Q: What does G₀W₀@r2SCAN give for hexagonal CdSe (gap: G0W0, wavelength: 589, thickness: 500)?
A: The calculated G0W0 band gap to which the spectrum is shifted is 1.82 eV.
In experiments on it, the band gap is 1.7 eV (300 K).

Task: estimate the r2SCAN+rVV10 result for trigonal AlMn5Te8 in P3m1.
Answer: formation enthalpy -0.46 eV per atom

Q: What does r2SCAN+U+rVV10 give for rhombohedral Mo3Mn2O8 in R3m?
A: The V/N is 11.8 Å³ per atom.
When Mo3Mn2O8 (P63mc) is measured, the volume is 11.50 Å³/atom (diffraction).

Q: What does r²SCAN give for cubic Cs8Te3 in Pm-3m?
A: The calculated density is 3.22 g/cm³, the energy relative to competing phases is 35 meV/atom and the cohesive energy per atom is 2.10 eV per atom.

Task: estimate the r²SCAN result for tetragonal PtY2BaO5 in P4/mbm.
Answer: calculated density 7.78 g/cm³, energy relative to competing phases 8 meV/atom and cohesive energy per atom 6.31 eV per atom

Task: estimate the r²SCAN result for hexagonal In3AgZr5 in P63/mcm.
Answer: calculated VBM–CBM gap 0.00 eV

Task: estimate the PBE result for Na2H(OH) in Pma2.
Answer: formation enthalpy -0.84 eV per atom

Q: What does PBE give for orthorhombic MnNiMg5O8 in Immm?
A: The formation enthalpy is -2.08 eV per atom.

Q: What does PBE give for orthorhombic AlRbO2 in Cmce?
A: The formation enthalpy is -2.49 eV per atom.

Q: What does r2SCAN+rVV10 give for Be13Al in Fm-3c?
A: The calculated density is 1.91 g/cm³, the energy relative to competing phases is 113 meV/atom, the cohesive energy per atom is 3.76 eV per atom and the N(E_F) is 0.19 per eV per atom.

Task: estimate the HSE06 result for monoclinic Hf2GeO6 in C2/c.
Answer: formation enthalpy -2.96 eV per atom

Task: estimate the r2SCAN+rVV10 result for orthorhombic Tc2LaNaO6 in Pmc21.
Answer: maximum magnetic moment on an individual atom 1.37 μB, saturation magnetisation μ_0M_s 0.00 T and energy gain of the FM state over the most stable alternative spin configuration -306 meV per magnetic atom